## PrAg2Ge2 (I4/mmm, no. 139)
r2SCAN results
cell volume per atom: 20.5 Å3/atom

## Fe3RuIr12 (P4/mmm, no. 123)
r2SCAN results
cell volume per atom: 13.9 Å3/atom

## Mg2IrPt (Fm-3m)
r2SCAN results
cell volume per atom: 14.9 Å3/atom

## C4H11NO2S (Pmn2_1, no. 31)
r²SCAN+rVV10 results
cell volume per atom: 8.3 Å3/atom
lab value: volume = 8.89 Å³/atom (100 K, diffraction)